DFT results

| Formula | Symmetry | System | Theory | Remark | Result | experiment |
|---|---|---|---|---|---|---|
| silica (SiO2) | Ama2 | (100) biaxial strain, ε∥ = +2%, ε⊥ = 0 | GLLB-SC | - | calculated direct band gap 10.03 eV | unstrained SiO2 (P42/mnm): optical gap = 8.75 eV (single crystal, 290 K, optical absorption threshold) |
| NiPdSi2 | P2_1/m | (001) biaxial strain, ε = -0.75% | WC | - | V/N 13 A^3/atom | - |
| V2ZrN3 | C2/m | - | DFT (PBE) | doubtful: the run may have ended in a false, metastable or unconverged electronic or spin state | DOS within ~0.4 eV of EF 0.674 states/eV per atom; largest atomic spin magnetic moment 0.000 Bohr magnetons | - |
| Ag2MgGeS4 | Fmm2 | - | DFT (PBEsol) | - | density 4.200 g cm⁻³; ⟨dNN⟩ 2.331 Å | - |